Simulation summary

At the DFT-PBE level, Ge5SiN8 (F-43m, cubic) (+1.5% uniaxial strain along [001], other dimensions held) (remark: doubtful) shows a hole effective mass (harmonic mean over directions) of 0.702 m0. At the HSE06@PBE level, CaMg2Sb2 (P-3m1, trigonal) (on the lattice of CaMg2Bi2) shows a calculated minimum direct band gap of 1.833 eV. According to DFT-PBEsol, Ag5CuSn2 (Pm, monoclinic) has a formation enthalpy of -0.02 eV per atom. According to DFT (r2SCAN), Ag3CuIn4 (Pmm2) (+0.75% biaxial strain in the (001) plane) has a calculated energy band gap of 0.00 eV. According to DFT-PBEsol, CdHg5Te6 (P31m, trigonal) (+0.75% shear strain between [1-100] and [0001]) has an energy relative to the unstrained structure of 0.066 meV atom⁻¹ and a σ_shear of 0.082 GPa. According to PET-OMat-S (machine-learned potential), Ta2As3P (Cm, monoclinic) (+1% uniaxial strain along [001]) has a frequency of the lowest Γ-point optical mode (negative values denote imaginary frequencies) of 121.4 1/cm. According to DFT-PBE, Ta3VC4 (P21/m, monoclinic) (-2% biaxial strain in the (001) plane) has an electronic DOS in a window of about ±0.4 eV centered on the Fermi energy of 0.368 states/eV per atom. According to PET-OMat-S (machine-learned potential), PdCoNi2 (P-6m2) has a G_VRH of 72.22 GPa, a VRH-averaged elastic modulus E of 192.1 GPa, an elastic constant C11 of 306.4 GPa, an elastic constant C12 of 145.1 GPa, an elastic constant C13 of 117.3 GPa and an elastic constant C33 of 325.8 GPa. At the DFT-PBEsol level, Mg2ZnO3 (I4/mmm, tetragonal) (+3% shear strain between [001] and [110]) shows a ⟨dNN⟩ of 2.105 Å, a shortest Zn–neighbor distance in the first coordination shell of 2.119 Å and a longest Zn bond length in the first coordination shell of 2.132 Å. According to DFT-PBEsol, ErTlSe2 (R-3m) has a cell volume per atom of 27.3 Å^3/atom. At the DFT-PBE level, Rb3TaSe4 (I-42m) (remark: doubtful) shows a hole effective mass (harmonic mean over directions) of 2.995 m0. According to hybrid DFT (HSE06), In3ScO6 (R3, rhombohedral) (-2.25% biaxial strain in the (0001) plane) has a calculated energy band gap of 3.86 eV. At the GFN1-xTB (tight binding) level, AlB5N6 (Cm) (-3.6% biaxial strain in the (100) plane) shows a calculated minimum direct band gap of 3.042 eV. According to hybrid DFT (HSE06), VHf2NbO8 (Cmm2, orthorhombic) has a total magnetic moment per atom of 0.17 μB/atom. In experiments on unstrained SrTiO3 (cubic perovskite, Pm-3m), the highest zone-centre phonon is 546 cm⁻¹ (earlier experimental reports). According to DFT-PBE, cubic SrTiO3 (Pm-3m) (+0.8% biaxial strain in the (001) plane) (remark: without LO-TO splitting) has a highest phonon wavenumber at q = 0 (without LO–TO splitting) of 509 1/cm. At the DFT-PBE level, ZrIr3B2 (P6/mmm, hexagonal) (on the lattice of ZrCo3B2) shows a ⟨dNN⟩ of 2.189 Å and an average nearest-neighbor distance at the 4-coordinate Ir site of 2.068 Å.